DFT results

A-type Y2O3 by DFT-r2SCAN → elastic tensor component C33 183.3 GPa, elastic tensor component C44 88.05 GPa, ν (Hill average) 0.347, polycrystalline longitudinal sound velocity 6.308 km s⁻¹, shear sound speed (polycrystalline) 3.055 km s⁻¹, θ_D from elastic constants 429.0 K; vs experiment: Y2O3 (Ia-3): Poisson's ratio = 0.295 (293 K), transverse speed of sound = 3.67 km/s (polycrystal, 99.99% dense, ultrasonic pulse-echo); Y2O3 (bixbyite, Ia-3): Debye temperature = 460 K; Y2O3 (cubic, Ia-3): longitudinal speed of sound = 6.66 km/s (polycrystal, 298 K, resonance)
Ti2Mg3Al3 in Pmmm, no. 47 by MACE-MPA-0 (machine-learned potential) (remark: without LO-TO splitting) → maximum zone-center phonon frequency (no LO-TO splitting) 322 cm^-1
15R-ZnS by DFT-HSE06 → calculated E_g (direct) 3.337 eV, hole eff. mass (directional harmonic avg.) 0.437 m₀; vs experiment: ZnS (phase not stated): hole mass = 0.58 m_e (300 K, zincblende and wurtzite not distinguished); ZnS (sphalerite, F-43m): band gap = 3.67 eV
Ti4Mo3 in Cm, no. 8 by EAM (force field) → lowest zone-center optical phonon frequency (negative if imaginary) 125.4 cm^-1